According to DFT-PBEsol, the (001) face of NiLaSi2 (space group Cmcm) (t_film = 6.1 Å) has a vacuum work function of 3.8 eV.
According to DFT-r2SCAN, the (10-10) face of C14 Al2Zr (t_film = 13.7 Å) has a vacuum work function of 3.8 eV.
According to DFT-PBEsol, a film with its surfaces parallel to the (110) planes of CuGa2 (thickness: approx. 10 Å) has a vacuum work function of 4.5 eV.
At the DFT-PBE level, the (010) face of Pt2GeSi (space group Pmc21) (t_film = 6.1 Å) shows a vacuum work function of 4.7 eV.
According to DFT-PBEsol, the (110) face of B2 FeCo (space group Pm-3m) (t_film = 9.9 Å) has a vacuum work function of 5.0 eV.
At the DFT-PBEsol level, the (100) face of FeB-type TiSi (space group Pnma) (t_film = 9.7 Å) shows a vacuum work function of 3.0 eV.
According to DFT-PBE, the (11-20) face of VAlC2 (space group P3m1) (t_film = 5.1 Å) has a vacuum work function of 4.1 eV.
According to DFT-r2SCAN, a nanosheet of ReMoS4 (space group C2/m) (layer number N = 1) has a vacuum work function of 4.6 eV.
According to DFT-PBEsol, the (110) surface of LaGaSb2 (space group C2221) (4.3 Å film) has a vacuum work function of 4.6 eV.
At the DFT-r2SCAN level, the (100) face of Ti2GeSi3 (space group C2) (t_film = 8.5 Å) shows a vacuum work function of 4.2 eV.
According to rev-vdW-DF2, the (11-20) face of hcp Ag (space group P63/mmc) (t_film = 5.9 Å) has a vacuum work function of 4.5 eV. Experiment gives Ag (phase not stated) a work function of 4.26 eV (relatively uncertain value, photoemission).
According to DFT-PBEsol, a film with its surfaces parallel to the (110) planes of AlTi (film thickness ~8 Å, {100}-oriented with respect to the parent cubic axes, Hg in place of the outermost Al) has a vacuum work function of 4.3 eV.
At the DFT-PBE level, the (010) face of NbTa (space group Cmmm) (t_film = 13.9 Å) shows a vacuum work function of 4.8 eV.
According to DFT-PBE, the (001) face of face-centered tetragonal In (t_film = 13.9 Å) has a vacuum work function of 3.9 eV. When In (I4/mmm) is measured, the work function is 4.1 eV (approximate).
According to DFT-PBEsol, a nanosheet of SnVS4 (space group C2/m) (layer number N = 1) has a vacuum work function of 6.0 eV.
At the DFT-r2SCAN level, the (001) face of Ni2Co3Si10 (space group C2/m) (t_film = 8.1 Å) shows a vacuum work function of 4.9 eV.
According to DFT-PBEsol, the (100) face of CuCo (space group C2/m) (t_film = 8.1 Å) has a vacuum work function of 5.0 eV.
At the rev-vdW-DF2 level, a nanosheet of MoTaAs2I2 (space group Cm) (2 monolayers) (remark: doubtful) shows a vacuum work function of 3.0 eV.
At the r2SCAN+D3(BJ) level, Sn substituting for Al in a sheet of AlS (1 in 18) shows a vacuum work function of 4.0 eV.
At the DFT-r2SCAN level, the (010) face of Co4ZrCaSi4 (space group C2/m) (t_film = 3.8 Å) shows a vacuum work function of 4.3 eV.
According to DFT-PBE, the (10-10) face of moncheite (PtTe2) (t_film = 10.5 Å) has a vacuum work function of 4.9 eV. In the lab, PtTe2 (1T, P-3m1) shows a work function of 4.65 eV (single crystal, (001) face, ultraviolet photoelectron spectroscopy).
At the DFT-PBE level, the (111) face of fluorite-type CoSi2 (t_film = 15.3 Å) shows a vacuum work function of 5.1 eV. Measurements on CoSi2 (Fm-3m) find a work function of 4.77 eV (photoemission in ultrahigh vacuum).
According to DFT-r2SCAN, the (11-20) face of O3-type CrNaS2 (t_film = 3.5 Å) (remark: doubtful) has a vacuum work function of 4.1 eV.
At the DFT-PBEsol level, the (110) face of Ti2CN (space group P4/mmm) (t_film = 8.5 Å) shows a vacuum work function of 3.6 eV.